Compound	Space group	System	measured	Theory	Remark	Result
Ti5MoCu4	P4/mmm	on the lattice of Ti5MoRu4	-	DFT-HSE06	-	density of states within about 0.2 eV of the Fermi energy 0.543 states/eV per atom; spin polarization around the Fermi energy -7.84 %; maximum spin magnetic moment on a single atom 0.998 μB
ordered NaSi0.75Ge0.25	Pmm2, orthorhombic	(010) plane strained biaxially by -0.5%	-	DFT-r2SCAN	-	density of states within about 0.2 eV of the Fermi energy 0.252 states/eV per atom; energy relative to the unstrained structure 0.306 meV atom⁻¹; average in-plane normal stress (+ tensile, − compressive) -0.456 GPa
Hf3 Rh2 Ru1	P4/mmm, tetragonal	external pressure of 8 GPa	-	mBEEF	-	density of states within about 0.2 eV of the Fermi energy 0.690 states/eV per atom
AlCrNi2C	P4/mmm	-	-	PET-OMat-S (machine-learned potential)	-	mean atomic volume 10.9 Å³ per atom
Co2 Ga1 La1	P6_3/mmc, hexagonal	-	-	PBEsol+SOC	doubtful	density of states within about 0.2 eV of the Fermi energy 1.329 states/eV per atom
Co5 Ir1	P-62m, hexagonal	-	-	DFT-HSE06	-	net spin moment 1.77 μB/atom
Fe1 Mn3 Ni6 Pd2	Pmm2, orthorhombic	-	-	MACE-MPA-0 (machine-learned potential)	-	lowest zone-centre optic mode frequency (negative when imaginary) 94.81 cm⁻¹
Mg2SnSiN4	I-4	-	-	DFT-r2SCAN	-	mean atomic volume 12.2 Å³ per atom
Pd2AuTl	P42/mmc	at 6 GPa	-	DFT-PBEsol	-	mean atomic volume 16.3 Å³ per atom
Pt5 Rh1 Ru4	P4/mmm, tetragonal	-	-	DFT-HSE06	-	formation enthalpy 0.08 eV/atom
BaMgAgGa	R3m	+3.6% uniaxial strain along [0001], other dimensions held	-	PET-OMAD-S (machine-learned potential)	-	energy relative to the unstrained structure 4.567 meV atom⁻¹; applied uniaxial stress (σ > 0 for tension) 1.459 GPa
Sn3Te	P4/mmm	-	-	DFT-r2SCAN	-	calculated electronic band gap 0.00 eV
MnP-type IrSi	Pnma, orthorhombic	uniaxial strain ε = +1.5% along [010]	unstrained IrSi (Pnma): volume 13.99 Å³/atom (diffraction)	OFR2	-	mean atomic volume 14.2 Å³ per atom
beta-ZrSi	Cmcm	-3% uniaxial strain along [001]	-	DFT-HSE06	-	density of states within about 0.2 eV of the Fermi energy 0.219 states/eV per atom; Fermi-surface average of v_F 5.898 10⁵ m/s; energy relative to the unstrained structure 9.689 meV atom⁻¹; applied uniaxial stress (σ > 0 for tension) -6.233 GPa
Hf2 S8 Sn1 Zr1	P2/m, monoclinic	-	-	DFT-HSE06	-	calculated minimum direct band gap 1.499 eV
Rb2HfClBr5	I4mm	-	-	DFT-HSE06	doubtful	electron effective mass m* 1.47 mₑ
Cs3 F1 O4 S1	I4/mcm, tetragonal	-	-	HSE12s	-	calculated electronic band gap 7.33 eV
Cd1 Nb2 O6	C2/m, monoclinic	(001) plane strained biaxially by -3.6%	-	DFT (LDA)	-	calculated electronic band gap 3.15 eV
C1 Hf1 In1 Nb1	P-3m1, trigonal	-	-	OFR2	-	calculated electronic band gap 0.00 eV
Sr2OTe	P4/nmm	at 6 GPa	-	DFT-HSE06	-	calculated minimum direct band gap 2.580 eV; median optical excitation energy 6.843 eV
ordered In1.5Al0.5NAs	Cm, monoclinic	-	-	DFT-PBEsol	-	calculated electronic band gap 0.00 eV
GeSi2	P-3m1	+1.2% biaxial strain in the (0001) plane	-	DFT-HSE06	-	calculated minimum direct band gap 0.963 eV; energy relative to the unstrained structure 3.957 meV atom⁻¹; average in-plane normal stress (+ tensile, − compressive) 2.626 GPa
Al2 N2 Ti3 V1	P-3m1, trigonal	P-3m1 ordering, 0% unlike pairs	-	DFT-PBEsol	-	density of states within about 0.4 eV of the Fermi energy 0.484 states/eV per atom; energy relative to the ordered P3m1 structure -2.126 meV atom⁻¹
ScCu5	F-43m	-	-	DFT-r2SCAN	without LO-TO splitting	ω_max(Γ) 351 cm⁻¹
ordered In0.5Al0.5Sb0.25As0.75	Cmmm, orthorhombic	-	-	r2SCAN+rVV10	-	density of states within about 0.2 eV of the Fermi energy 0.435 states/eV per atom
Ge2 O8 Si1 Zr1	P-42m, tetragonal	-	-	revTPSS	doubtful: it includes the strain energy of another functional's geometry	formation enthalpy -2.21 eV/atom
Fe4 Si4 U1	I4/m, tetragonal	(001) plane strained biaxially by +2.4%	-	PET-OMat-S (machine-learned potential)	not the ground state	mean atomic volume 14.2 Å³ per atom
K1 Nb1 O6 Sc2	C2/m, monoclinic	-	-	SevenNet-0 (machine-learned potential)	-	lowest zone-centre optic mode frequency (negative when imaginary) -93.10 cm⁻¹
ZnPdAg3	Cm	-	-	PET-MAD-S 1.6 (machine-learned potential)	-	modulus of rigidity (Hill average) 31.11 GPa; VRH-averaged elastic modulus E 84.58 GPa; isotropic Poisson ratio (VRH) 0.359; v_L (polycrystal) 3.732 km s⁻¹; transverse sound velocity v_t of the polycrystalline aggregate 1.749 km s⁻¹; elastic-constant Debye temperature T_D 231.8 K
In2O3	Cmc21	-3% biaxial strain in the (001) plane	unstrained In2O3 (R-3c): volume 12.61 Å³/atom (diffraction)	r2SCAN+rVV10	-	mean atomic volume 17.7 Å³ per atom
ordered Zn0.375Hg0.625Se0.5Te0.5	Cm, monoclinic	-	-	AM05	-	formation enthalpy -0.28 eV/atom
Al3 Co4 W1	I4/mmm, tetragonal	-	-	PBEsol+DMFT	-	max. long-lived d moment (PM state) 0.398 μB; instantaneous d-shell moment (maximum over sites) 1.411 μB; quasi-particle mass in units of the bare band mass 1.716